Within PBEsol, bcc elemental gallium [Im3̄m] is found to have an average DOS within approximately ±0.2 eV of the Fermi level of 0.400 states/eV per atom and an energy difference ΔE with respect to the I4̄3d phase of 22.85 meV atom⁻¹.
In₂NP [P4̄m2] was studied in LDA, where its ΔE_f equals -0.1 eV atom⁻¹.
Within PET-OMAD-S (machine-learned potential), nitratine (nitrate of soda) (+0.75% equibiaxial strain in (112̄0)) is found to have an average volume per atom of 13 Å^3/atom. Experiment gives unstrained NaNO3 (R-3c) a volume of 12.50 Å³/atom (diffraction).
Within PBE, TaMo [Pm-3m] is found to have an average DOS within approximately ±0.2 eV of the Fermi level of 0.636 states/eV per atom, a mean Fermi velocity ⟨v_F⟩ of 7.476 10⁵ m/s, a Hill-averaged shear modulus G_H of 82.43 GPa, a modulus of elasticity (Hill average) of 221.8 GPa, an elastic stiffness constant C11 of 386.6 GPa and an elastic stiffness constant C12 of 165.8 GPa.
Within WC, a free-standing 2D crystal of WNb₃S₄Se₄ is found to have an average DOS within approximately ±0.2 eV of the Fermi level of 0.608 states/eV per atom.
Within GFN1-xTB (tight binding), GaAl₂P₂As [P3m1] (+1.5% equibiaxial strain in (101̄0)) is found to have an average volume per atom of 22 Å^3/atom.
Within PBE+U, Mn₂CdO₅ [Cmcm] is found to have a calculated E_CBM − E_VBM over the mesh k-points only (may exceed the true E_g, taken as 0 if below 0.1 eV) of 0.00 eV.
Within SevenNet-0 (machine-learned potential), rock-salt rubidium fluoride [Fm3̄m] is found to have an average volume per atom of 23 Å^3/atom. Experiment gives it a volume of 22.43 Å³/atom (diffraction).
AlGaInP₃ [Imm2] was studied in HSE06@PBE, where its calculated minimum direct band gap equals 2.287 eV.
L12 FeNi₃ [Pm3̄m] was studied in revPBE, where its magnetic moment per atom equals 1.2 Bohr magnetons per atom. Experimentally, it has a saturation moment per atom of 1.183 μB (magnetic induction).
dhcp copper was studied in PBE, where its average DOS within approximately ±0.2 eV of the Fermi level equals 0.314 states/eV per atom and its mean Fermi velocity ⟨v_F⟩ equals 9.783 10⁵ m/s.
Within PBE+D3(BJ), In3GaSe4 [P3m1] is found to have an average volume per atom of 28 Å^3/atom.
CoAl (cobalt monoaluminide) [R3̄m] (opposite spins on successive (112̄0) layers) was studied in PBEsol, where its average volume per atom equals 12 Å^3/atom.
Within LDA, Si2GeSn [P-4m2] (+2.4% biaxial strain in the (001) plane) is found to have a calculated energy gap of 0.0 eV.
Within PBEsol, ordered Cd₀.₇₅Zn₀.₂₅S [P4̄3m] (under +1.5% shear between [001] and [110]) (remark: doubtful) is found to have a total (electronic + ionic) dielectric constant of 10.
Al (aluminium) [Fm3̄m] (initial structure: fcc) was studied in PBE, where its average volume per atom equals 16 Å^3/atom. Experimentally, Al (Fm-3m) has a volume of 16.60 Å³/atom (diffraction).
InLiTl₂Cl₆ [P3̄m1] (under 4 GPa) was studied in PBE0, where its calculated minimum direct band gap equals 5.246 eV.
Within PET-MAD-S 1.6 (machine-learned potential), In₂Ag [I4/mmm] is found to have an average volume per atom of 22 Å^3/atom. Experimentally, In2Ag (I4/mcm) has a volume of 22.17 Å³/atom (diffraction).
Bi₃Al₂Ga [P3m1] was studied in PBEsol, where its density equals 6.509 g/cm^3, its mean nearest-neighbour distance equals 2.744 Å, its lattice parameter along the a axis equals 4.489 Å, its length of lattice vector c equals 10.97 Å and its average distance from the Bi site to its 4 nearest neighbors equals 2.747 Å.
Within r²SCAN+rVV10, Bi₂Te₂S [R3̄m] (+3.6% equibiaxial strain in (0001)) is found to have a strain energy E_s of 19.11 meV atom⁻¹ and a mean in-plane stress σ_∥ (positive = tensile) of 2.580 GPa.
Within HSE03, Ca2SbTaO6 [I4/m] is found to have a calculated energy gap of 2.4 eV.
ordered Mg₀.₅Cd₀.₅S [P3m1] was studied in PBE, where its lowest optical-branch frequency at the BZ center (negative for an imaginary mode) equals 64.69 cm-1, its orientationally averaged electronic relative permittivity ε_r,∞ equals 4.896 and its n_∞ (orientational average) equals 2.213.
Ga₅CuS₈ [P4̄2m] was studied in PBEsol, where its average volume per atom equals 20 Å^3/atom.
Within PBE+D3(BJ), MoNbS₄ [P6̄m2] (+2% equibiaxial strain in (0001)) is found to have an average volume per atom of 19 Å^3/atom.
Within r²SCAN, LaTaO4 [P2/c] is found to have a lattice parameter along the a axis of 5.320 Å, a length of lattice vector b of 5.721 Å, a length of lattice vector c of 5.480 Å, a density of 7.694 g/cm^3, a mean nearest-neighbour distance of 2.003 Å and a lattice angle β of the conventional cell of 96.62 deg.
Cu₂VGe [P4/mmm] (constrained to the VZn₂Ge lattice) was studied in PBEsol, where its average DOS within approximately ±0.2 eV of the Fermi level equals 0.592 states/eV per atom and its mean Fermi velocity ⟨v_F⟩ equals 2.998 10⁵ m/s.
Within RPBE, CoTa2O6 [P42/mnm] (+1.5% uniaxial strain along [100], other dimensions held) is found to have a largest atomic spin magnetic moment of 2.599 Bohr magnetons.
Within LDA, ordered VS₁.₇₅Se₀.₂₅ [R3m] is found to have an average DOS within approximately ±0.4 eV of the Fermi level of 0.760 states/eV per atom, a spin polarization around the Fermi energy of 9.18 % and a largest atomic spin magnetic moment of 0.646 Bohr magnetons.
Within PBE+D3(BJ), TiS2 [P-3m1] (+1.5% biaxial strain in the (0001) plane, other dimensions held) is found to have a mean Fermi velocity ⟨v_F⟩ of 2.972 10⁵ m/s, a strain energy E_s of 3.741 meV atom⁻¹ and a mean in-plane stress σ_∥ (positive = tensile) of 2.498 GPa.
Within LDA, tausonite (strontium titanium trioxide) is found to have a calculated energy gap of 1.8 eV. In experiments on SrTiO3 (Pm-3m), the band gap is 3.25 eV (cubic perovskite).
alpha-GeSe [Pnma] was studied in LDA, where its average volume per atom equals 21 Å^3/atom. Experimentally, it has a volume of 22.57 Å³/atom (diffraction).
Within EAM (force field), W₇Ta [P2/m] (-2.25% uniaxial deformation along [001]) is found to have an average volume per atom of 16 Å^3/atom.